Crystal & Space group & Case & Theory & Average volume per atom [Å^3/atom] & experiment \\
\hline
Sr4In5La & P4/mmm & - & HSE & 33 & - \\
chalcopyrite-type CuPN2 & - & - & vdW-DF-cx & 10 & - \\
Y4PSb3 & Cmmm & - & r²SCAN & 28 & - \\
Y3Co2Sn3 & C2/m & - & MACE-MPA-0 (machine-learned potential) & 22 & - \\
Ta2ZrS2Se4 & P3m1 & - & LDA & 21 & - \\
ZrAuGa & P6_3/mmc & - & r²SCAN & 18 & - \\
TiAu4 & I4/m & +1% uniaxial strain along [100] & HISS & 17 & - \\
AuSnSb & P3m1 & - & r²SCAN & 25 & - \\
Ir2SnPb7 & Cm & +1.5% (001) biaxial strain & GGA-PBEsol & 26 & - \\
TaTiCo2 & Pmmm & P4/mmm order & r²SCAN & 13 & - \\
Ga5AlP5As & P3m1 & - & GFN1-xTB (tight binding) & 23 & - \\
Pt4CoCu5 & C2/m & - & EAM (force field) & 12 & - \\
Sc2RuPt & Fm-3m & - & r²SCAN & 17 & - \\
Hg2Zn3SSe4 & R3m & - & Stillinger-Weber (force field) & 24 & - \\
RhCo3Ni2Ga6 & I4/mmm & +3% biaxial strain in the (110) plane & GGA-PBEsol & 12 & - \\
ZrTaGaC & P3m1 & - & r²SCAN & 15 & - \\
delta-WN & - & uniaxially strained by +3% along [0001] & HSE & 10 & unstrained WN (P-6m2): volume = 10.23 Å³/atom (diffraction) \\
ZrMo2Se4Te2 & Cm & - & r²SCAN+rVV10 & 24 & - \\
KRbLa2O4 & P-6m2 & - & MACE-MPA-0 (machine-learned potential) & 20 & - \\
Zn2HfSiO6 & R3 & - & r²SCAN & 10 & - \\
Nb2Re2S5Te3 & P3m1 & - & rev-vdW-DF2 & 20 & - \\
HgMg2S2Te & P3m1 & +0.5% uniaxial strain along [0001] & PET-OMAD-S (machine-learned potential) & 27 & - \\
BaSrTi2Sn4O12 & I4mm & -2% biaxial strain in the (001) plane & GGA-PBEsol & 13 & - \\
CoIrSi4 & P4/mmm & - & PET-OMat-S (machine-learned potential) & 14 & - \\
PbRu2S6 & P-31m & at 2 GPa & GGA-PBEsol & 18 & - \\
Y8Au & P-62m & - & SevenNet-l3i5 (machine-learned potential) & 31 & - \\
La3Ni4Ga2 & C2/m & +1.6% biaxial strain in the (100) plane & MACE-MPA-0 (machine-learned potential) & 20 & unstrained La3Ni4Ga2 (C2/m): volume = 19.89 Å³/atom (diffraction) \\
Zn5SeTe4 & I-4 & - & LDA & 26 & - \\
Sc4SnTe4 & C2/m & - & r²SCAN & 28 & - \\
TiW & P4/mmm & - & GGA-PBEsol & 16 & - \\
EuCa6 & R-3 & +1.2% biaxial strain in the (0001) plane & PET-OMat-S (machine-learned potential) & 43 & - \\
Zr5Ni2Rh & P-4m2 & - & SevenNet-0 (machine-learned potential) & 18 & - \\